Simulation summary

Calculations on CaTiSiO5 (C2/c) with revPBE yield a length of lattice vector a of 6.734 angstrom, a unit cell dimension b of 8.808 angstrom, a c lattice constant of 7.179 angstrom and a lattice parameter β of 114.24 degrees.

Calculations on CoS2 (Pa-3) with vdW-DF3-opt2 yield a spin moment per Co atom of 0.84 μB. In the lab, it shows an ordered moment of 0.9 μB (pyrite, for Co, 2 K).

With BLYP, we obtain for LiH (Fm-3m) a cell volume per atom of 8.2 Å^3/atom. In the lab, it shows a volume of 8.16 Å³/atom (diffraction).

With GGA-PBE, we obtain for Ba4Ga4SnSe12 (P-42_1c) a cell volume per atom of 30.2 Å^3/atom. When it is measured, the volume is 28.69 Å³/atom (153 K, diffraction).

With rVV10, we obtain for α-Bi2Te3 a bulk elastic modulus of 31 GPa. When it is measured, the bulk modulus is 28.1 GPa (powder, equation-of-state fit below 3.2 GPa).

With HSEsol, we obtain for In4Se3 (Pnnm) a calculated electronic band gap of 0.64 eV. Experimentally, it has a band gap of 0.65 eV (approximate).

With vdW-DF-cx, we obtain for hexagonal P4O10 an E_form of -1.97 eV/atom. When it is measured, the formation enthalpy is -2984 kJ/mol (hexagonal, 298 K).

Calculations on Cs2CuCl4 (Pnma) with revPBE+D3 yield an E_form of -1.48 eV/atom.